At the r2SCAN+D3(BJ) level, triclinic C18H10Cl2O2Se2 (P-1) (at a pressure of 1 GPa) shows a unit-cell parameter a of 3.753 Å, a unit-cell parameter b of 8.660 Å, a c-axis lattice parameter of 11.15 Å, a density of 2.240 g cm⁻³, a mean nearest-neighbor separation of 1.274 Å and a shortest Cl–neighbor distance in the first coordination shell of 1.736 Å. At the DFT (PBEsol) level, tetragonal MnGe4S5 (I4) (NM calculation) shows a unit-cell parameter a of 8.149 Å, a c-axis lattice parameter of 5.387 Å, a density of 4.695 g cm⁻³ and a mean nearest-neighbor separation of 2.340 Å. At the DFT (PBEsol) level, Mn2Ge (P63/mmc) (+1.5% biaxial strain in the (0001) plane) shows a unit-cell parameter a of 4.173 Å, a c-axis lattice parameter of 4.962 Å, a density of 8.100 g cm⁻³, a mean nearest-neighbor separation of 2.433 Å, a shortest Mn–neighbor distance in the first coordination shell of 2.409 Å and a maximum first-shell Mn–neighbour separation r_max of 2.710 Å. At the HSE06+D3 level, triclinic C7H6ClNO2 (P-1) (at a pressure of 1.5 GPa) shows a unit-cell parameter a of 3.639 Å, a unit-cell parameter b of 5.472 Å, a c-axis lattice parameter of 16.82 Å, a density of 1.742 g cm⁻³, a mean nearest-neighbor separation of 1.195 Å and a shortest H–neighbor distance in the first coordination shell of 1.079 Å. Experiment gives C7H6ClNO2 (P-1) a = 3.872, b = 5.807, c = 17.372 Å (single crystal, 293 K, single-crystal X-ray diffraction, on the paper's own axes). According to DFT (r2SCAN), PbSn2HgSe4 (P2/m) has a unit-cell parameter a of 7.348 Å, a unit-cell parameter b of 4.240 Å, a c-axis lattice parameter of 7.359 Å, a density of 7.414 g cm⁻³ and a mean nearest-neighbor separation of 2.975 Å. According to r2SCAN+rVV10, InSb4Te7 (P-3m1) has a unit-cell parameter a of 4.295 Å, a c-axis lattice parameter of 24.24 Å, a density of 6.410 g cm⁻³ and a mean nearest-neighbor separation of 3.040 Å. At the DFT (PBEsol) level, tetragonal Cr2NiAu (P4/mmm) (-1.2% [110] uniaxial strain) shows a unit-cell parameter a of 3.597 Å, a c-axis lattice parameter of 3.928 Å, a density of 11.75 g cm⁻³, a mean nearest-neighbor separation of 2.528 Å, a shortest Cr–neighbor distance in the first coordination shell of 2.528 Å and a maximum first-shell Cr–neighbour separation r_max of 2.663 Å. According to r2SCAN+D3(BJ), monoclinic TiPt2S5Se (Cm) (+0.75% [100] uniaxial strain) has a unit-cell parameter a of 12.88 Å, a unit-cell parameter b of 3.521 Å, a c-axis lattice parameter of 7.971 Å, a density of 6.424 g cm⁻³, a mean nearest-neighbor separation of 2.380 Å and a shortest Ti–neighbor distance in the first coordination shell of 2.337 Å. According to DFT (r2SCAN), rhombohedral TiAlO3 (R-3) has a unit-cell parameter a of 4.897 Å, a c-axis lattice parameter of 13.78 Å, a density of 4.278 g cm⁻³, a mean nearest-neighbor separation of 1.886 Å, a shortest Al–neighbor distance in the first coordination shell of 1.855 Å and a maximum first-shell Al–neighbour separation r_max of 1.975 Å. According to DFT (r2SCAN), monoclinic Si2BGe (C2/m) has a unit-cell parameter a of 6.708 Å, a unit-cell parameter b of 4.939 Å, a c-axis lattice parameter of 5.139 Å and an angle β between the conventional lattice vectors a and c of 123.7 °. At the DFT (r2SCAN) level, hexagonal CaSb (P63/mmc) (biaxial ε∥ = +3%, (0001) plane) shows a unit-cell parameter a of 4.935 Å. According to hybrid DFT (HSE06), hexagonal CsSrCO3F (P-6m2) has a unit-cell parameter a of 5.397 Å, a c-axis lattice parameter of 4.955 Å, a density of 3.980 g cm⁻³, a mean nearest-neighbor separation of 1.883 Å, a shortest Sr–neighbor distance in the first coordination shell of 2.478 Å and a maximum first-shell Sr–neighbour separation r_max of 2.712 Å. At the r2SCAN+D3(BJ) level, rhombohedral ZnSnS3 (R-3) shows a unit-cell parameter a of 6.358 Å, a c-axis lattice parameter of 18.17 Å, a density of 4.391 g cm⁻³ and a mean nearest-neighbor separation of 2.321 Å. According to DFT (r2SCAN), tetragonal SrMnSn (P4/nmm) (at a pressure of 1.5 GPa) has a unit-cell parameter a of 4.633 Å, a c-axis lattice parameter of 7.600 Å, a density of 5.320 g cm⁻³, a mean nearest-neighbor separation of 3.011 Å, a shortest Sn–neighbor distance in the first coordination shell of 2.822 Å and a maximum first-shell Sn–neighbour separation r_max of 2.822 Å. Experiment gives SrMnSn (P4/nmm) at ambient pressure a = 4.659, c = 7.743 Å (diffraction). According to DFT (r2SCAN), Sn2Nb2O7 (C2/m) has a unit-cell parameter a of 8.049 Å, a unit-cell parameter b of 7.183 Å, a c-axis lattice parameter of 5.437 Å, a density of 5.668 g cm⁻³, a mean nearest-neighbor separation of 1.930 Å and an angle β between the conventional lattice vectors a and c of 93.90 °. At the hybrid DFT (HSE06) level, rhombohedral ordered ZnS0.75Te0.25 (R3m) (at a pressure of 6 GPa) shows a unit-cell parameter a of 3.860 Å, a c-axis lattice parameter of 37.95 Å, a density of 4.936 g cm⁻³, a mean nearest-neighbor separation of 2.324 Å, a shortest S–neighbor distance in the first coordination shell of 2.271 Å and a maximum first-shell S–neighbour separation r_max of 2.333 Å.